crystal, symmetry, measured, theory, theoretical least direct gap [eV]
MnBr2, "I-42d, no. 122", "MnBr2 (P-3m1): band gap = 5.1 eV (film, 2 layers, 1.7 K, scanning tunnelling spectroscopy)", r2SCAN+U, 4.38